rhombohedral CuAlSn2O6 (R3, no. 146); MACE-MPA-0 (machine-learned potential); volume per atom 11 Å^3/atom
trigonal Cd3HgZn2Se6 (P3m1, no. 156); PET-MAD-S 1.6+D3(BJ) (machine-learned potential); volume per atom 26 Å^3/atom
Si5C3 (P-43m), at 2 GPa; PBE+D3(BJ); volume per atom 12 Å^3/atom
B2NP (Cm); GFN1-xTB (tight binding); volume per atom 9 Å^3/atom
monoclinic TaNbO5 (Pm, no. 6); DFT-PBEsol; volume per atom 14 Å^3/atom
orthorhombic HfPtTi (Pnma, no. 62), under 10 GPa pressure; r2SCAN+D3(BJ); volume per atom 17 Å^3/atom
TaTiN (P4/nmm); DFT-PBE; volume per atom 13 Å^3/atom
trigonal MgZnSSe (P3m1, no. 156), (0001) in-plane biaxial strain of +1.2%; DFT-PBE; volume per atom 24 Å^3/atom
tetragonal PbHgSe2 (P4/mmm, no. 123), under 1.5 GPa pressure; DFT (LDA); volume per atom 24 Å^3/atom
tetragonal CoNiSi4 (P4/mmm, no. 123); DFT (LDA); volume per atom 12 Å^3/atom
trigonal Ba2TiSbS6 (P-3m1, no. 164); PET-OMAD-S (machine-learned potential); volume per atom 24 Å^3/atom
Si3Ge5 (Pm); DFT-PBE; volume per atom 23 Å^3/atom
tetragonal NaBr2F (P4/mmm, no. 123); WC; volume per atom 24 Å^3/atom
tetragonal perovskite barium titanium oxide, (100) in-plane biaxial strain of -1.5%; rigid-ion Morse (force field) (remark: doubtful); volume per atom 13 Å^3/atom; vs lab value: unstrained BaTiO3 (P4mm): volume 12.85 Å³/atom (diffraction)
cubic ordered Si0.125Ge0.875 (P-43m, no. 215), (111) in-plane biaxial strain of +0.8%; Tersoff (force field); volume per atom 23 Å^3/atom
orthorhombic iron diantimonide (FeSb2) (Pnnm, no. 58), starting from orthorhombic Pnnm; rVV10; volume per atom 21 Å^3/atom; vs lab value: volume 20.32 Å³/atom (diffraction)